Calculated properties

formula, symmetry, system, method, remark, result, measured
La1 Te6 Y1, Amm2, "under biaxial strain of +2.4% in the (001) plane, other dimensions fixed", optB88-vdW, doubtful, N(E) within ~0.2 eV of EF 0.301 states/eV per atom, -
tungsten phosphide, P-6m2, -, PW91, -, N(E) within ~0.2 eV of EF 0.399 states/eV per atom; ⟨vF⟩ 6.579 10⁵ m/s, -
delta-AuSn, P63/mmc, -, PBE, -, N(E) within ~0.2 eV of EF 0.341 states/eV per atom; ⟨vF⟩ 11.35 10⁵ m/s; G_Hill 20.37 GPa; VRH Young's modulus 55.95 GPa; C11 91.52 GPa; C12 66.44 GPa, Young's modulus = 71 GPa (resonance)
Hg3Sb2, Pn-3m, -, TPSS, doubtful, N(E) within ~0.2 eV of EF 0.450 states/eV per atom, -